ScSn<sub>3</sub>Ge<sub>4</sub> in Pm-3m was studied in LDA (remark: without LO-TO splitting), where its highest phonon wavenumber at q = 0 (without LO–TO splitting) equals 213 cm-1.

Within PW91, ScAl<sub>3</sub>N<sub>4</sub> in Pm-3m (at a pressure of 4 GPa) (remark: without LO-TO splitting) is found to have a highest phonon wavenumber at q = 0 (without LO–TO splitting) of 710 cm-1.

Within PBE, CuMgO2 in P-6m2 (remark: without LO-TO splitting) is found to have a highest phonon wavenumber at q = 0 (without LO–TO splitting) of 510 cm-1.

GeSi<sub>3</sub> in Imm2 was studied in PBE (remark: without LO-TO splitting), where its highest phonon wavenumber at q = 0 (without LO–TO splitting) equals 488 cm-1. As measured, Si0.75Ge0.25 (diamond-type random alloy, Fd-3m) has a highest zone-centre phonon of 502 cm⁻¹ (film, 300 K, Raman scattering).

tetragonal WSi<sub>2</sub> was studied in SevenNet-l3i5 (machine-learned potential) (remark: without LO-TO splitting), where its highest phonon wavenumber at q = 0 (without LO–TO splitting) equals 487 cm-1. In experiments on WSi2 (I4/mmm), the highest zone-centre phonon is 450 cm⁻¹ (film, Raman scattering).

Within PET-OMAD-S (machine-learned potential), K5Cl4I in P4/mmm (remark: without LO-TO splitting) is found to have a highest phonon wavenumber at q = 0 (without LO–TO splitting) of 189 cm-1.

Within LDA, MoSeTe in R3m (-2.4% biaxial strain in the (0001) plane) (remark: without LO-TO splitting) is found to have a highest phonon wavenumber at q = 0 (without LO–TO splitting) of 329 cm-1.

Within PBE, SnGe in Pmma (strained +2.25% in shear between [100] and [010]) (remark: without LO-TO splitting) is found to have a highest phonon wavenumber at q = 0 (without LO–TO splitting) of 219 cm-1.